Calculated properties

Formula, Symmetry, Case, Method, Result, experimental value
VTaH, Cm, -, DFT-PBEsol, cell parameter a 4.602 angstrom; b-axis length 3.222 angstrom; unit-cell parameter c 4.482 angstrom; theoretical density 11.64 g/cc; average nearest-neighbour interatomic distance 1.829 angstrom; conventional unit-cell parameter β 90.19 degrees, -
vacancy-ordered double perovskite HfRb₂Cl₆, -, -, DFT-PBE, cell parameter a 10.45 angstrom; theoretical density 3.271 g/cc; average nearest-neighbour interatomic distance 2.742 angstrom; average distance from Rb to its 12 nearest neighbors 3.698 angstrom, -
4H-ZnS, P6₃mc, -, DFT-r2SCAN, cell parameter a 3.808 angstrom; unit-cell parameter c 12.46 angstrom, "a = 3.81, c = 12.45 Å (4H)"
Hf₃S₄Se₂, Cm, -, PBE+D3(BJ), cell parameter a 13.33 angstrom; b-axis length 3.644 angstrom; unit-cell parameter c 8.621 angstrom; theoretical density 6.742 g/cc; average nearest-neighbour interatomic distance 2.562 angstrom; conventional unit-cell parameter β 104.8 degrees, -
Cu₂Th, P6/mmm, -, DFT-r2SCAN, cell parameter a 4.364 angstrom; unit-cell parameter c 3.487 angstrom, "a = 4.37, c = 3.45 Å (diffraction)"
half-Heusler RuTaSb, -, "vanadium on the tantalum site, substituted fraction x = 1/8", DFT-PBEsol, "cell parameter a 6.107 angstrom; doped-site bond distance d_avg, averaged over the 4 nearest neighbours 2.627 angstrom; relative variation of the volume per atom -0.797 %", -
SnZn₂GeO₆, R3, "Sb_Ge defect, substituted fraction x = 1/4", DFT-PBE, "cell parameter a 5.270 angstrom; unit-cell parameter c 13.97 angstrom; doped-site bond distance d_avg, averaged over the 6 nearest neighbours 2.033 angstrom; relative variation of the volume per atom 3.286 %", -
In₃P₂As, P3m1, "Se_P defect (site 2 of 2), substituted fraction x = 1/8", DFT-PBEsol, "cell parameter a 4.247 angstrom; unit-cell parameter c 10.31 angstrom; doped-site bond distance d_avg, averaged over the 4 nearest neighbours 2.734 angstrom; relative variation of the volume per atom 2.294 %", -